Calculated properties

A 2D form of magnesium monoxide was studied in MACE-MPA-0 (machine-learned potential), where its wavenumber of the lowest-lying optical phonon at the Brillouin zone centre (negative if imaginary) equals 220.5 cm^-1.
Experiment gives unstrained TiAu2 (I4/mmm) a volume of 16.74 Å³/atom (diffraction). TiAu2 in I4/mmm ((001) biaxial strain, ε = +1.6%) was studied in PBE, where its mean atomic volume equals 17.6 Å³ per atom.
Within MACE-MPA-0 (machine-learned potential), Zn2GeSiN4 in P21 (under uniaxial strain of -2% in the [100] direction) is found to have a mean atomic volume of 11.1 Å³ per atom.
Within HSE06@PBE, CdZn3Te4 in P3m1 is found to have a computed Eg^dir of 1.534 eV.
Within r2SCAN, TaPtS2Se2 in C2/m is found to have an electronic density of states near the Fermi level (within about 0.2 eV) of 0.538 states/eV per atom.
WAl5 in P6322 was studied in r2SCAN, where its E_form equals -0.19 eV per atom.
lead zirconate titanate 50/50 in P4mm was studied in HSE06, where its computed bandgap equals 3.51 eV.
As measured, Se (P3221) has a volume of 27.10 Å³/atom (diffraction). Within r²SCAN+rVV10, trigonal elemental selenium in P3221 is found to have a mean atomic volume of 26.9 Å³ per atom.
caesium lead triiodide in Pm-3m (lattice parameters set to CsPbBr3 values) was studied in vdW-DF-cx, where its me* equals 0.08 m₀.
As measured, unstrained CdZnSe2 (alloy, F-43m) has a band gap of 2.1 eV (experimental value quoted from Adachi's 2009 compilation). CdZnSe2 in R3m ((0001) biaxial strain, ε = +1%) was studied in HSE06@PBE, where its computed Eg^dir equals 1.593 eV.
Experimentally, ZrSiO4 (tetragonal, I41/amd) has a static permittivity of 12. ZrSiO4 in Cmmm was studied in PBEsol, where its static relative permittivity equals 27.9.
Within PBEsol, calcium diiodide in Pnnm is found to have a Debye temperature from elastic wave velocities of 140.9 K.